compound & symmetry & measured & functional & cell volume per atom [Å3/atom] \\
\hline
CdBi2S4 & C2/m & - & r²SCAN+rVV10 & 26.5 \\
NiLaSi & Cmce & - & r²SCAN+rVV10 & 20.6 \\
Ni4YCsAs4 & P4/mmm & - & r²SCAN & 19.4 \\
Ru3Ni3ScP4 & Amm2 & - & GGA-PBEsol & 12.6 \\
NiCuSr2N2 & Pmmm & - & r²SCAN & 16.9 \\
ZrGeTe & I4/mmm & ZrGeTe (P4/nmm): volume 21.42 Å³/atom (diffraction) & r²SCAN+rVV10 & 21.7 \\
ordered Cs0.5K0.5I & Fm-3m & - & r²SCAN+rVV10 & 42.9 \\
Ni2KS2 & I4/mmm & volume 18.44 Å³/atom (diffraction) & GGA-PBE & 18.5 \\